| crystal | symmetry | system | experiment | functional | remark | result |
|---|---|---|---|---|---|---|
| CaMg2CdTe3Se | Cmcm | - | - | r2SCAN | - | m$_e$* 0.25 m_e |
| Fe$_4$CoNi$_3$ | P4mm | biaxial ε$_∥$ = +1%, (100) plane | - | MEAM (force field) | - | ΔE vs. the undeformed cell 2.387 meV per atom; mean in-plane normal stress in the tension-positive convention 3.307 GPa |
| Na$_2$LiFeH$_6$ | P$\bar{3}$m1 | FM configuration | - | MS-PBEl | - | calculated bandgap 0.00 eV |
| KZnInCl$_6$ | P312 | - | - | HSE06 | - | calculated lowest direct band-gap energy E$_{dir}$ 5.256 eV; orientationally averaged effective hole mass (harmonic average) 1.972 m_e |
| C$_{20}$H$_{20}$AsF$_6$O$_4$S$_{12}$ | P$\bar{1}$ | under 4 GPa | C20H20AsF6O4S12 (P-1) at ambient pressure: volume = 12.47 Å³/atom (293 K, diffraction) | rVV10 | - | volume 10.2 Å3/atom |
| Sc3Rh4Zn | R-3m | - | - | HLE17 | - | N(E) within ~0.2 eV of E$_F$ 0.333 states/eV per atom |
| Si$_3$CO$_8$ | C2 | - | - | r2SCAN | - | volume 14.0 Å3/atom |
| RbHgBr$_3$ | Pm$\bar{3}$m | - | - | PBEsol | - | volume 33.6 Å3/atom |
| CdI$_2$ | - | 2D sheet | - | HSE06 | - | calculated lowest direct band-gap energy E$_{dir}$ 3.660 eV |
| Mg$_2$Cd$_8$S$_6$TeSe$_3$ | Pm | under 4 GPa | - | GLLB-SC | - | m$_e$* 0.17 m_e |
| Bi$_2$AlS$_4$I | C2/m | biaxial ε$_∥$ = -2%, (001) plane | - | HSE06 | - | calculated lowest direct band-gap energy E$_{dir}$ 1.975 eV; optical transition energy (median) 4.784 eV |
| W$_4$Ru$_5$Al | P4/mmm | - | - | vdW-DF-cx | - | N(E) within ~0.2 eV of E$_F$ 0.860 states/eV per atom |
| In$_3$Al$_3$P$_5$Sb | P3m1 | +3% equibiaxial strain in (10$\bar{1}$0), other strain components zero | - | TM | - | calculated bandgap 0.00 eV |
| NbIrGa$_5$ | P4/mmm | under 5 GPa | - | LDA | - | volume 15.4 Å3/atom |
| Cu4Zr2Te5S | Cm | +3% biaxial strain in the (001) plane | - | PET-OMAD-S (machine-learned potential) | - | ΔE vs. the undeformed cell 11.51 meV per atom; mean in-plane normal stress in the tension-positive convention 2.520 GPa |
| AlGeS$_3$ | P$\bar{3}$1m | using the InGeS$_3$ cell parameters | - | PET-OMAD-S+D3(BJ) (machine-learned potential) | - | Hill-averaged Poisson ratio 0.229 |
| Ca$_2$GeO$_4$ | Ama2 | - | - | HLE16 | doubtful | orientationally averaged effective hole mass (harmonic average) 1.689 m_e |
| Mg$_2$Cd$_2$SeTe$_3$ | Amm2 | - | - | SOGGA | - | formation enthalpy -0.59 eV atom⁻¹ |
| C$_8$H$_6$Se$_2$ | P2$_1$/c | under 1 GPa | - | GLLB-SC | doubtful | m$_e$* 2.24 m_e |
| MnPtSn | F-43m | on the lattice of UPtSn | - | PBEsol | - | average nearest-neighbor distance 2.844 Å; average Mn-site bond length (4 nearest neighbors) 2.844 Å |
| N | Pa-3 | - | - | r2SCAN+D3(BJ) | - | optical transition energy (median) 12.15 eV |
| SrCdGe$_2$As$_4$ | P1 | - | - | r2SCAN | - | orientationally averaged effective hole mass (harmonic average) 0.622 m_e |
| MgScTi$_4$Co$_6$ | I4/mmm | under 5 GPa | - | PBEsol+DMFT | - | largest long-lived d-shell local moment in the paramagnetic state 0.311 μ_B; maximum equal-time d-shell moment 1.618 μ_B; quasiparticle mass renormalization 1.441 |
| Rb$_2$Sc$_2$Bi$_2$S | I4/mmm | - | - | LAK | - | N(E) within ~0.2 eV of E$_F$ 0.184 states/eV per atom |